{"formula": "Hg2AsI", "sg": "R3m", "case": "(11-20) surface, 6.8 Å film", "xc": "PBE+D3", "EA [eV]": 3.71}
{"formula": "V₂MnCo", "sg": "P4/mmm", "case": "(110) slab, t_film = 6.1 Å", "xc": "vdW-DF-cx", "magnetic moment [μB per atom]": 0.04}
{"formula": "ZrTa₄C₅", "sg": "C2/m", "case": "(100) slab, t_film = 4.6 Å", "xc": "r2SCAN", "remark": "doubtful: it includes the strain energy of another functional's geometry", "surface energy σ [J/m2]": 3.92}
{"formula": "Cs₂Mg₂Br₃I₃", "sg": "Pm", "case": "Te atom occupying an I lattice site (Te_{I}) (site 1 of 3), doped with 11.1% tellurium", "xc": "PBEsol", "lattice parameter along the a axis [Å]": 7.860, "lattice parameter b [Å]": 6.761, "c-axis lattice parameter [Å]": 7.924, "doped-site bond distance d_avg, averaged over the 2 nearest neighbours [Å]": 2.853, "atomic volume change ΔΩ/Ω_0 [%]": -0.549}
{"formula": "PbSi₃C₂Ge₂", "sg": "Cmm2", "xc": "PBE", "mean atomic volume [Å3/atom]": 17.4}
{"formula": "SnPtSe₄", "sg": "P2/c", "xc": "rev-vdW-DF2", "mean atomic volume [Å3/atom]": 24.0}
{"formula": "ZrBr₄", "sg": "P2/c", "measured": "ZrBr4 (cubic, Pa-3): formation enthalpy -759.8 kJ/mol (298 K)", "xc": "LDA", "remark": "doubtful: it includes the strain energy of another functional's geometry", "E_f [eV/atom]": -1.71}
{"formula": "Fe₂AsI", "sg": "P6̄m2", "case": "(112̄0) slab, t_film = 7.5 Å", "xc": "PBE", "remark": "doubtful: it includes the strain energy of another functional's geometry", "surface energy σ [J/m2]": 0.31}
{"formula": "Sc₂InAlO₆", "sg": "R3", "case": "neutral Sc interstitial (Scᵢ), simulation box of 40 atoms", "xc": "LDA", "remark": "doubtful", "total spin magnetic moment of the cell [μB]": 0.000, "largest atomic spin magnetic moment [μB]": 0.000}
{"formula": "Ti₂NbN₃", "sg": "Immm", "case": "(010) slab, t_film = 4.3 Å", "xc": "PET-OMat-S (machine-learned potential)", "surface energy σ [J/m2]": 1.06}
{"formula": "Sn₂GeSi₅", "sg": "Cmm2", "case": "neutral Ge-on-Sn antisite (Ge_{Sn}), simulation box of 32 atoms", "xc": "vdW-DF-cx", "calculated E_LUMO − E_HOMO [eV]": 0.192}
{"formula": "NbV₂As", "sg": "Ama2", "xc": "r2SCAN", "density of states within about 0.4 eV of the Fermi energy [states/eV per atom]": 0.611, "ΔE_mix vs. Pm3̄n V₃As and Pm3̄n Nb₃As [meV/atom]": 64.33}
{"formula": "Ga₃AlN₄", "sg": "P3m1", "case": "neutral Ga interstitial (Gaᵢ), 32-atom cell, chemical potentials of the pure elements", "xc": "PBE", "formation energy E_f [eV]": 9.08}
{"formula": "In₃AlO₆", "sg": "R3", "case": "neutral H at an interstitial site (Hᵢ), 40-atom cell, chemical potentials of the pure elements", "xc": "SevenNet-l3i5 (machine-learned potential)", "formation energy E_f [eV]": 0.61}
{"formula": "zinc blende ZnSe", "case": "(110) slab, t_film = 12.0 Å", "measured": "surface energy 0.6 J/m² ((110) face, fracture energy, fracture experiments)", "xc": "LDA", "remark": "doubtful: it includes the strain energy of another functional's geometry", "surface energy σ [J/m2]": 0.52}
{"formula": "CrMnAs₂", "case": "(010) thin film, thickness: approx. 12 Å, indexing: ordered cell, substitution: V for outermost Cr", "xc": "r2SCAN", "remark": "doubtful", "work function Φ [eV]": 3.92}
{"formula": "ZrHfSe4", "sg": "I-4m2", "xc": "HSE06", "remark": "doubtful: the step to a band edge, which was taken from another method's bands, may not hold here", "calculated minimum direct band gap [eV]": 0.646}
{"formula": "NaNbCl₆", "sg": "P2₁/c", "case": "two-dimensional crystal, 1L", "xc": "LDA", "EA [eV]": 5.59}
{"formula": "TaVC", "sg": "P3m1", "case": "N substituting for C, 1 in 9", "xc": "PBE", "lattice parameter along the a axis [Å]": 3.020, "c-axis lattice parameter [Å]": 4.728, "doped-site bond distance d_avg, averaged over the 6 nearest neighbours [Å]": 2.110, "atomic volume change ΔΩ/Ω_0 [%]": -0.428}
{"formula": "GaAl6PAs6", "sg": "P1", "xc": "PBEsol", "lattice parameter along the a axis [Å]": 3.996, "lattice parameter b [Å]": 6.917, "c-axis lattice parameter [Å]": 11.97}
{"formula": "AlBNAs", "sg": "Cm", "xc": "LDA", "remark": "doubtful: it includes the strain energy of another functional's geometry", "E_f [eV/atom]": -0.45}
{"formula": "SnGe₂Se₃", "sg": "P3m1", "case": "(112̄0) slab, t_film = 4.0 Å", "xc": "HSE06", "calculated minimum direct band gap [eV]": 1.882}
{"formula": "YScIn₂Al₈N₁₂", "sg": "Cm", "xc": "PBE", "directionally averaged hole effective mass (harmonic mean) [mₑ]": 1.512, "ΔE_mix vs. Cm ScInAl₄N₆ and Cm YInAl₄N₆ [meV/atom]": 3.992}
{"formula": "KGaF₄", "sg": "I4̄m2", "case": "In atom occupying a Ga lattice site (In_{Ga}), 1 of 5 replaced", "xc": "LDA", "remark": "doubtful: it includes the strain energy of another functional's geometry", "substitutional energy [eV]": 1.08}
{"formula": "Ta₂O₅", "sg": "Cmmm", "case": "neutral Cu at an interstitial site (Cuᵢ), +1.5% biaxial (001) strain, 42-atom supercell, Ta-rich conditions", "xc": "RPBE", "remark": "doubtful: it includes the strain energy of another functional's geometry", "formation energy E_f [eV]": 2.52}
{"formula": "Zn₂In₂Se₃S", "sg": "P4/mmm", "xc": "PBEsol", "remark": "doubtful: the cell and its end members may not have kept one structure", "ΔE_mix vs. Pm3̄m In₄Se₃S and Pm3̄m Zn₄Se₃S [meV/atom]": 5.347}
{"formula": "BiAlS₃", "sg": "P3m1", "case": "two-dimensional crystal, 1L", "xc": "PBE+D3(BJ)", "remark": "doubtful", "EA [eV]": 3.69}
{"formula": "ZrTi₃Si₃Ge", "sg": "Pm", "case": "neutral Si vacancy (V_{Si}) (site 2 of 3), simulation box of 32 atoms", "xc": "PBE", "density of states within about 0.4 eV of the Fermi energy [states/eV per atom]": 0.563}
{"formula": "LuScSi2O7", "sg": "C2", "case": "neutral Lu interstitial, 33-atom cell, from the pure elements", "xc": "PBE", "formation energy E_f [eV]": 3.81}
{"formula": "Mg₂CdO₃", "sg": "Immm", "case": "(010) slab, t_film = 4.4 Å", "xc": "HSE06@PBE", "calculated minimum direct band gap [eV]": 3.234}
{"formula": "beta-SnTe", "measured": "shear modulus 20.8 GPa (isotropic average of measured elastic constants), Young's modulus 51.2 GPa (ultrasonic pulse echo), C11 112.5 GPa (298 K), C12 2.1 GPa (298 K), C44 11.72 GPa (298 K), Poisson's ratio 0.267 (isotropic average of measured elastic constants)", "xc": "PBEsol", "modulus of rigidity (Hill average) [GPa]": 30.21, "isotropic Young's modulus in the Voigt–Reuss–Hill (VRH) scheme [GPa]": 74.58, "elastic stiffness c11 [GPa]": 135.8, "elastic stiffness c12 [GPa]": 2.28, "elastic stiffness c44 [GPa]": 16.61, "VRH Poisson's ratio": 0.234}
{"formula": "ThCr2Si2-type BaRu2As2", "sg": "I4/mmm", "case": "Ge substituting for As, 1 in 10", "xc": "PBE", "substitutional energy [eV]": 0.62}